crystal; symmetry; method; remark; volume [Å³/atom]; experiment
monoclinic Mo-Fe-Al compound MoFeAl6; C2/m; SevenNet-l3i5 (machine-learned potential); doubtful: it relaxed to a cell whose proportions differ from the given one's by over 8%; 14.6; -
tetragonal Cd3SeTe2; I-4m2; bond-order (force field); -; 31.7; -
hexagonal Na-Ba-Bi compound NaBaBi; P-62m; SevenNet-l3i5 (machine-learned potential); -; 37.8; volume 36.16 Å³/atom (diffraction)
LaSc4AlN6; C2/m; MACE-MPA-0 (machine-learned potential); -; 12.2; -